Computed values

With optB88-vdW, we obtain for α-Sn a modulus of elasticity in shear (isotropic) of 19.7 GPa, a polycrystalline Young's modulus E of 50.0 GPa, an aggregate Poisson's ratio of 0.272, a C11 of 55.0 GPa, a C12 of 27.5 GPa and a C13 of 27.5 GPa. Experimentally, it has a C11 of 69 GPa (inelastic neutron scattering) and a C12 of 29.3 GPa (semiconducting form). Experimentally, Sn (I41/amd) has a shear modulus of 20 GPa. Experimentally, Sn (tetragonal (white tin), I41/amd) has a Young's modulus of 53 GPa. Experimentally, Sn (tetragonal, I41/amd) has a Poisson's ratio of 0.33 (298 K).